DFT results

* CdPb3SSe3 in P4mm, no. 99: DFT-LDA formation energy from the elements -0.50 eV per atom
* ScNi2Cd in Fm-3m: r²SCAN+SOC N(E) within ~0.2 eV of EF 0.706 states/eV per atom
* WMg3N4 in C2/m, no. 12, (001) biaxial strain, ε = +1%: DFT (PBEsol) me* 1.15 m_0
* C24H18N6 in P-1: vdW-DF3-opt1 cell volume per atom 9.4 Å3/atom [measured: volume 10.20 Å³/atom (298 K, diffraction)]